Computed values

crystal  space group  functional  average volume per atom [Å³/atom]  experiment
1T-titanium ditelluride  -  r2SCAN+rVV10  27  volume 26.76 Å³/atom (diffraction)
Na3PaO4  I4/mmm  HSE06  14  -
S12A7 (Sr12Al14O33)  P1  PBE0  16  -
Hf3Ge2  P4/mbm  r2SCAN  19  -
Li2SrZn2Si2  R-3m  r2SCAN  19  -
In2Pb3Bi2  Pnnm  r2SCAN+rVV10  31  -
TlPt2Se3  P-3m1  r2SCAN+rVV10  23  -
ScMg2Au3  P-3m1  r2SCAN  18  -
Hf2Ge  I4/mcm  r2SCAN+rVV10  19  -
FeIr3  Pm-3m  r2SCAN  14  -
Y2Te4O11  C2/c  r2SCANh  14  -
TlHoTe2  R-3m  r2SCAN  35  -